Calculated properties

At the r2SCAN meta-GGA level, Nb2Ni3Si Laves phase shows a volume per atom of 12.9 Å³ per atom.
According to r2SCAN meta-GGA, Al3Ca2Sc in P63/mmc, no. 194 has a magnetization M of 0.08 Bohr magnetons per atom.
According to r2SCAN meta-GGA, Ca2MgP2 in Cmc21, no. 36 has a volume per atom of 23.6 Å³ per atom.
According to r2SCAN meta-GGA, Cl4Cs in Pm-3m, no. 221 has a magnetization M of 0.00 Bohr magnetons per atom.
At the r2SCAN+rVV10 level, CoMnMoO6 in P-421m, no. 113 shows a volume per atom of 10.0 Å³ per atom.
According to r2SCAN meta-GGA, CaEuO6Zr2 in Pmn21, no. 31 (remark: the magnetic order is undecided) has a maximum atomic magnetic moment μ_max of 6.64 μ_B, a saturation magnetization of 0.61 T and a FM stabilisation energy against the most favourable competing order of 0.0 meV per magnetic atom.
According to GGA-PBE, LaO6Sr2V in Cmc21, no. 36 has a magnetization M of 0.00 Bohr magnetons per atom.
At the GGA-PBEsol level, Rh2Sb in Fm-3m, no. 225 shows a phonon contribution to the resistivity at T = 300 K along the best-conducting axis of 5.24 micro-ohm cm, an electrical resistivity anisotropy ratio (max/min) of 1.00, a phonon-limited electrical resistivity at 77 K from the Ziman formula of 0.93 micro-ohm cm, a phonon-limited TCR at 300 K of 0.35 % per K, a Drude relaxation time at 300 K of 28.3 fs and a plasma frequency (PBEsol) of 5.75 eV.
At the r2SCAN+U level, scheelite-type LuVO4 in I41/a shows a magnetization M of 0.00 Bohr magnetons per atom.
At the GGA-PBE level, triiron phosphide in Pnma, no. 62 shows a volume per atom of 11.4 Å³ per atom.
According to HSE06 hybrid DFT, CdCsLuTe3 in Cmcm, no. 63 has a calculated energy gap of 2.27 eV.
According to r2SCAN+U, CoO2 in I41/amd has an enthalpy of formation of -0.79 eV/atom.
At the r2SCAN meta-GGA level, Co4Fe13Ti3 in I4/mcm, no. 140 shows a magnetization M of 2.02 Bohr magnetons per atom.
Experiment gives Al2Ge2Y (P-3m1) a volume of 20.52 Å³/atom (diffraction). At the r2SCAN meta-GGA level, Al2Ge2Y in P-3m1, no. 164 shows a volume per atom of 20.7 Å³ per atom.
At the r2SCAN meta-GGA level, ILa2NiOs in P-6m2, no. 187 shows an enthalpy of formation of -0.74 eV/atom.
At the r2SCAN meta-GGA level, Cd2PdSr in Cmcm, no. 63 shows a shear modulus μ of 20 GPa and a modulus of elasticity in tension of 53 GPa.
At the r2SCAN meta-GGA level, AgAsP2S6 in Pc, no. 7 shows a D_calc of 3.05 g/cc, a formation energy with respect to competing phases of 54 meV atom⁻¹ and a cohesive energy per atom of 3.22 eV/atom.
According to GGA-PBE, CuMnP in Pnma, no. 62 has a volume per atom of 12.7 Å³ per atom.
At the r2SCAN meta-GGA level, SrZn2As2 in P63/mmc shows an enthalpy of formation of -0.63 eV/atom.
According to r2SCAN meta-GGA, RhSi2SrTc in P4/nmm, no. 129 has a D_calc of 6.24 g/cc, a formation energy with respect to competing phases of 27 meV atom⁻¹, a cohesive energy per atom of 5.27 eV/atom and a N(E_F) of 0.39 per eV per atom.
According to r2SCAN meta-GGA, LuNiSi2 in Cmcm has a volume per atom of 15.4 Å³ per atom.
At the r2SCAN meta-GGA level, Au2In3Lu3Pt in P-62m, no. 189 shows an enthalpy of formation of -0.90 eV/atom.
According to r2SCAN meta-GGA, Au2Si2Y in I4/mmm, no. 139 has a D_calc of 9.74 g/cc, a cohesive energy per atom of 4.66 eV/atom and a N(E_F) of 0.23 per eV per atom.
As measured, BaS (Fm-3m) has a volume of 32.58 Å³/atom (diffraction). According to r2SCAN meta-GGA, barium sulphide in P63/mmc, no. 194 has a volume per atom of 33.3 Å³ per atom.